Computed values

Al substituting for In (Al_In) in tetragonal Ca₂IrInN (P4/mmm, tetragonal) (1 of 6 replaced) was studied in r2SCAN+SOC, where its DOS within ~0.4 eV of EF equals 0.426 states/eV per atom.

Within PBEsol, O substituting for C (O_C) (site 1 of 2) in trigonal Zr₈Al₂C₃N₃ (P-3m1, trigonal) (1 of 9 replaced) is found to have a DOS within ~0.4 eV of EF of 0.324 states/eV per atom.

Fe substituting for Co (Fe_Co) (site 2 of 3) in hexagonal VCo₇ (P-6m2, hexagonal) (1 of 21 replaced) was studied in r2SCAN+rVV10 (remark: doubtful), where its DOS within ~0.4 eV of EF equals 0.816 states/eV per atom, its spin polarization P close to the Fermi level equals -61.52 %, its total spin moment ms of the cell equals 27.74 μB and its maximum local spin moment equals 2.698 μB.

hexagonal La₂Ni₂GeAs (P-6m2, hexagonal) was studied in HSEsol, where its DOS within ~0.4 eV of EF equals 0.405 states/eV per atom.

Within PBEsol, tetragonal MoSn₅ (I4/mcm, tetragonal) is found to have a DOS within ~0.4 eV of EF of 0.277 states/eV per atom.

Within AM05, monoclinic Rh₄CuNiAl₆ (C2/m, monoclinic) (remark: doubtful: the cells may differ in a second way, such as a distortion that only some of them made, so their differences needn't come from the stated change) is found to have a DOS within ~0.4 eV of EF of 0.396 states/eV per atom.

Within HSE12s, Hf substituting for Nb (Hf_Nb) in tetragonal Nb₄N₅ (I4/m, tetragonal) (1 of 16 replaced) is found to have a DOS within ~0.4 eV of EF of 0.155 states/eV per atom.

Within N12, Pd substituting for Au (Pd_Au) in tetragonal Zr₂AuAl₂ (P4/mbm, tetragonal) (1 of 8 replaced) is found to have a DOS within ~0.4 eV of EF of 0.450 states/eV per atom.

tetragonal ErMn₂Si₂ (I4/mmm, tetragonal) was studied in HSE06 (remark: doubtful: the cells may be in different spin or electronic states, so their differences needn't come from the stated change), where its DOS within ~0.4 eV of EF equals 0.776 states/eV per atom, its spin polarization P close to the Fermi level equals -44.65 % and its maximum local spin moment equals 3.326 μB. Experiment gives it an ordered moment of 8.9 μB (for Er).

Within r2SCAN, monoclinic Sr₂CuPd (Cm, monoclinic) is found to have a DOS within ~0.4 eV of EF of 0.546 states/eV per atom.

hexagonal ditantalum nitride (P-31m, trigonal) was studied in vdW-DF-cx, where its DOS within ~0.4 eV of EF equals 0.378 states/eV per atom.

orthorhombic RuNi₅Cu₂ (Immm, orthorhombic) was studied in r2SCAN, where its DOS within ~0.4 eV of EF equals 0.955 states/eV per atom, its spin polarization P close to the Fermi level equals -45.98 % and its maximum local spin moment equals 1.495 μB.

Within LDA+SOC, hexagonal ScFe₆Ge₆ (P6/mmm, hexagonal) (remark: not the ground state) is found to have a DOS within ~0.4 eV of EF of 1.032 states/eV per atom, a maximum local spin moment of 1.324 μB and a magnitude of the largest atomic orbital magnetic moment of 0.056 μB. Measurements on it find an ordered moment of 1.52 μB (for Fe, 2 K, powder neutron diffraction).

Within LDA, ZrV7C4S4 (Cmc21) (far pair) is found to have a DOS within ~0.4 eV of EF of 0.699 states/eV per atom.

Al substituting for Si (Al_Si) in orthorhombic IrPtSi₄ (Fddd, orthorhombic) (1 of 16 replaced) was studied in PBEsol, where its DOS within ~0.4 eV of EF equals 0.249 states/eV per atom.

The neutral Sn vacancy (V_Sn) (13-fold site) in orthorhombic AgSn₅ (Fmmm, orthorhombic) (calculated in a cell of 24 atoms) was studied in LDA, where its DOS within ~0.4 eV of EF equals 0.452 states/eV per atom.